With r2SCAN+rVV10, we obtain for FeOCl-type ZrNI an atomic volume of 24 A^3/atom.

With r2SCAN+rVV10, we obtain for Os3C4O4Br8 (P-1) an atomic volume of 22 A^3/atom.

When K2PbBe2F8 (R-3m) is measured, the volume is 13.55 Å³/atom (diffraction). With DFT (PBE), we obtain for K2PbBe2F8 (R-3m) an atomic volume of 14 A^3/atom.

With r2SCAN+U, we obtain for Cs3CoO3(O2) (P-1) an atomic volume of 22 A^3/atom.

With r2SCAN meta-GGA, we obtain for KZn3InO5 (P21/m) an atomic volume of 12 A^3/atom.

With r2SCAN+rVV10, we obtain for CsMnHfAsS2 (Cmcm) an atomic volume of 25 A^3/atom.

Calculations on MnFeO3(OH) (P21) with r2SCAN+U yield an atomic volume of 9 A^3/atom.

Measurements on KNa2BO3 (Pmmn) find a volume of 13.45 Å³/atom (diffraction). With DFT (PBE), we obtain for KNa2BO3 (Pmmn) an atomic volume of 14 A^3/atom.

With r2SCAN meta-GGA, we obtain for YNp2CN2 (P4/nmm) an atomic volume of 15 A^3/atom.

Calculations on Mo2ReO6 (P42/mnm) (no spin) with r2SCAN meta-GGA yield an atomic volume of 11 A^3/atom.

Calculations on TlAgHgTeSe (Pnma) with r2SCAN meta-GGA yield an atomic volume of 29 A^3/atom.

Experimentally, BiI3 (R-3) has a volume of 42.23 Å³/atom (diffraction). Calculations on BiI3 (P21) with DFT (PBE) yield an atomic volume of 59 A^3/atom.

With DFT (PBE), we obtain for SrLuF5 (C2/c) an atomic volume of 14 A^3/atom.

Calculations on Cs7GdO5 (F-43m) with DFT (PBE) yield an atomic volume of 42 A^3/atom.

Calculations on YbBiO4 (I41/a) with HSE06 hybrid DFT yield an atomic volume of 13 A^3/atom.

Calculations on TlNpO3 (Pm-3m) with r2SCAN meta-GGA yield an atomic volume of 16 A^3/atom.